Computed values

Calculations on K2HSeI (P21/m) with DFT-PBEsol yield a volume of 32.0 Å³ per atom.

Calculations on α-MgSO₄ (at 5 GPa) with DFT (r2SCAN) yield a volume of 10.3 Å³ per atom. Measurements on MgSO4 (Cmcm) at ambient pressure find a volume of 10.96 Å³/atom (4 K, diffraction).

With PET-MAD-S 1.6 (machine-learned potential), we obtain for Nb₃Cu (#65) a volume of 16.6 Å³ per atom.

Calculations on Al₆N₄PAs (#156) with DFT-PBEsol yield a volume of 13.5 Å³ per atom.

With DFT (r2SCAN), we obtain for LaPt₃Cu₂ (#191) a volume of 17.3 Å³ per atom.

With rev-vdW-DF2, we obtain for SiH (P-3m1) a volume of 16.2 Å³ per atom. Experimentally, it has a volume of 17.15 Å³/atom (diffraction).

With rVV10, we obtain for Ta₃NbCo₄Ge₄ (#215) (+0.5% uniaxial strain along [110]) a volume of 16.0 Å³ per atom.

Calculations on ScGa₃O₆ (#187) with hybrid DFT (HSE06) yield a volume of 10.9 Å³ per atom.

With hybrid DFT (HSE06), we obtain for Sr₂CrNbO₆ (#12) (remark: not the ground state) a volume of 12.2 Å³ per atom.

With MS-B86bl, we obtain for Pt₂B (#225) a volume of 12.7 Å³ per atom.

With MACE-MPA-0 (machine-learned potential), we obtain for SiO₂ (#20) a volume of 15.8 Å³ per atom. Experimentally, SiO2 (C2221) has a volume of 15.08 Å³/atom (diffraction).

Calculations on HfS₂ (#87) with DFT-PBEsol yield a volume of 25.6 Å³ per atom.